r²SCAN+rVV10 run on monoclinic Sr3Si2P4 (C2/c) finished: volume = 24.8 Å³ per atom
HSE06 with spin–orbit coupling run on orthorhombic barium trisulfide (P21212), free holes finished: highest power factor over relaxation time (300 K) = 13 ×10¹⁰ W/(m K² s), highest power factor over relaxation time (600 K) = 21 ×10¹⁰ W/(m K² s), highest power factor over relaxation time (900 K) = 21 ×10¹⁰ W/(m K² s)
r²SCAN+rVV10 run on monoclinic InAsS (P21/m) finished: volume = 21.7 Å³ per atom
r²SCAN run on trigonal BiGaTeO6 (P-31c) finished: static permittivity = 24.4
r²SCAN run on InGa2N3 (Cmc21) finished: vibrational free energy (50 K) = 72 meV/atom, vibrational free energy (100 K) = 71 meV/atom, vibrational free energy (200 K) = 63 meV/atom, vibrational free energy (298 K) = 47 meV/atom, vibrational free energy (600 K) = -34 meV/atom, vibrational free energy (1000 K) = -196 meV/atom
r²SCAN run on ZrTi3N4 (Cmmm) (remark: without LO-TO splitting) finished: top optical phonon = 617 cm⁻¹
r²SCAN+U run on ordered inverse spinel manganese orthotitanate (remark: without LO-TO splitting) finished: top optical phonon = 677 cm⁻¹
r²SCAN run on La3Y2Ga3O12 (Ia-3d) (remark: without LO-TO splitting) finished: top optical phonon = 685 cm⁻¹
r²SCAN run on orthorhombic AgZnPS4 (Pna21) finished: powder d = 10.7 pm/V, largest d with pump and harmonic polarised alike = 19.9 pm/V, Miller ratio = 0.096 pm/V
r²SCAN with spin–orbit coupling run on La3NbO7 (Cmcm), holes finished: highest power factor over relaxation time (300 K) = 8.0 ×10¹⁰ W/(m K² s), highest power factor over relaxation time (600 K) = 16 ×10¹⁰ W/(m K² s), highest power factor over relaxation time (900 K) = 19 ×10¹⁰ W/(m K² s)
r²SCAN+rVV10 run on monoclinic Sc4Te5S (C2/m) finished: volume = 27.6 Å³ per atom
r²SCAN with spin–orbit coupling run on WO2F2 (Cmcm), holes finished: Seebeck coefficient at 600 K (doping 1e+18 per cm³) = 721 μV/K, Seebeck coefficient at 600 K (doping 1e+19 per cm³) = 522 μV/K, Seebeck coefficient at 600 K (doping 1e+20 per cm³) = 324 μV/K, Seebeck coefficient at 600 K (doping 1e+21 per cm³) = 129 μV/K
r²SCAN run on BeP2N4 (R-3), at 300 K finished: frequency below which heat is carried in 100 nm grains (50%) = 203 cm-1, frequency below which heat is carried in 100 nm grains (90%) = 425 cm-1
r²SCAN with spin–orbit coupling run on cubic Ca6HfS8 (Fm-3m), free carriers (electrons) finished: Seebeck coefficient at 300 K (doping 1e+18 per cm³) = -518 μV/K, Seebeck coefficient at 300 K (doping 1e+19 per cm³) = -323 μV/K, Seebeck coefficient at 300 K (doping 1e+20 per cm³) = -151 μV/K, Seebeck coefficient at 300 K (doping 1e+21 per cm³) = -47 μV/K
r²SCAN run on monoclinic barium orthogermanate (P21/c), at 300 kelvin finished: median free path (heat carriers) = 6.8 nm, median speed (heat carriers) = 2.0 km/s, median lifetime (heat carriers) = 3.0 ps
r²SCAN run on orthorhombic CaScO(BO3) (Pnma) finished: volume = 11.5 Å³ per atom [expt.: volume = 11.65 Å³/atom (296 K, diffraction)]